DFT results

With r2SCAN+rVV10, we obtain for calcium yttrium bismuth telluride (CaY2BiTe2) [Immm] a ΔEf of -1.52 eV atom⁻¹. Calculations on Bi6TeO12 [P-1] with strained cells' stresses (r2SCAN) yield a P-wave modulus M as provided to AMSET of 73 GPa. Calculations on PbCoGeO4 [P6_3] with r2SCAN+U yield a density ρ of 6.22 g/cm³. Calculations on Ni2RhIr2 intermetallic [C2/m] with r2SCAN meta-GGA yield a compression modulus of 284 GPa. Calculations on Ru3OsGa4Al4 intermetallic [P3_212] with r2SCAN meta-GGA yield a compression modulus of 190 GPa. Calculations on indium sulfide (InS) [P6_3mc] with r2SCAN+rVV10 with independent particles and HSE06's gap yield a variation of the optical absorption onset with polarisation of 1.43 eV, an ε∞ (IPA) of 6.59, a theoretical maximum solar cell efficiency for a film 500 nm thick of 26.1 % and an α at λ = 589 nm of 2.29 per μm. Calculations on scandium hafnium zirconium nitride (ScHf2ZrN4) [P4/mmm] (spin-orbit: if heavy) with Ziman's formula (on r2SCAN's electron-phonon coupling, with PBEsol's spin-orbit correction) yield a d ln ρe-ph/dT at T = 300 K (r2SCAN, SOC-corrected where applicable) of 0.430 % per K. Calculations on yttrium tungsten nitride (Y2WN4) [Pnma] with a learned potential, quasi-harmonic to first order, on a structure that the potential relaxed and DFT didn't yield an average linear thermal expansion coefficient at 300 K (machine-learning potential) of 5.3 10⁻⁶/K, an average linear CTE (300–1000 K, MLIP) of 6.3 10⁻⁶/K, an average Grüneisen parameter at 300 K from a machine-learning potential of 1.03, a constant-volume temperature derivative of pressure at 300 K from a machine-learned force field of 2.09 MPa/K, a MLIP-predicted coefficient of thermal expansion αa at 300 K of 3.8 10⁻⁶/K and a MLIP-predicted axial thermal expansion coefficient αb at 300 K of 5.7 10⁻⁶/K. Calculations on strontium platinum arsenide (Sr4PtAs2) [I-42d] with r2SCAN meta-GGA yield a net spin moment of 0.00 μ_B/atom. With r2SCAN+rVV10, we obtain for rubidium tin arsenide (Rb2Sn5As6) [I-43m] an average volume per atom of 33.0 Å³/atom. With r2SCAN+rVV10, we obtain for a (100) slab of lithium magnesium scandium oxide (LiMg6ScO8) [Fm-3m] a surface energy σ of 1.22 J m⁻². With r2SCAN+U, we obtain for yttrium titanium oxide (YTiO3) [P-1] an average volume per atom of 12.6 Å³/atom. As measured, YTiO3 (Pnma) has a volume of 11.55 Å³/atom (293 K, diffraction). With r2SCAN with the gap of HSE06, with independent particles, we obtain for Ti3TaFe2NiIrAs4 [Pmm2] an extinction coefficient κ of the film at a wavelength of 365 nm of 2.89 and a n (film, λ = 365 nm) of 4.24. With r2SCAN meta-GGA, we obtain for a (100) slab of strontium lead titanium oxide (Sr2PbTiO6) [P2_1/c] a surface energy σ of 0.93 J m⁻². With r2SCAN meta-GGA, we obtain for a (10-17) slab of Co7Pt6 intermetallic [R-3m] an electron work function of 4.92 eV. Calculations on monoclinic WO3 [P21/c] with r2SCAN meta-GGA yield a density ρ of 7.18 g/cm³, an energy above the convex hull of competing phases of -48 meV per atom and a cohesion energy of 6.44 eV atom⁻¹. Experiment gives it a density of 7.16 g/cm³ and a cohesive energy of 2439.8 kJ/mol (atomisation enthalpy at 298 K). With r2SCAN meta-GGA, we obtain for Cu7Ag [Pmmm] a compression modulus of 151 GPa. With r2SCAN meta-GGA, we obtain for Ac4Mg3Cd5Al8 intermetallic [P-4m2] a shear modulus of 43 GPa and a tensile modulus of 104 GPa. Calculations on nickel palladium oxide (NiPdO3) [R-3] with r2SCAN+U with the gap of HSE06, with independent particles yield an extinction coefficient κ of the film at a wavelength of 365 nm of 1.64 and a n (film, λ = 365 nm) of 4.01. With the bands' velocities (r2SCAN, with PBEsol's spin-orbit correction), we obtain for rubidium yttrium bismuth telluride (RbY4BiTe4) [R3m] (spin-orbit: if heavy) a ħω_p (r2SCAN, incl. any SOC correction) of 2.91 eV. With r2SCAN meta-GGA, we obtain for RaSn2 intermetallic [P-3m1] a compression modulus of 35 GPa. Calculations on a (001) slab of hafnium tin oxide (HfSnO4) [Pmn2_1] with r2SCAN meta-GGA yield a surface energy σ of 1.49 J m⁻². Calculations on (NH4)2K10NaZn6RhF28 [P1] with HSE06 hybrid DFT yield a calculated energy gap including spin-orbit interaction of 4.44 eV. Calculations on W2MoO7F2 [C2] with r2SCAN, from the optical spectrum yield an intraband plasma energy ħω_p of 4.38 eV.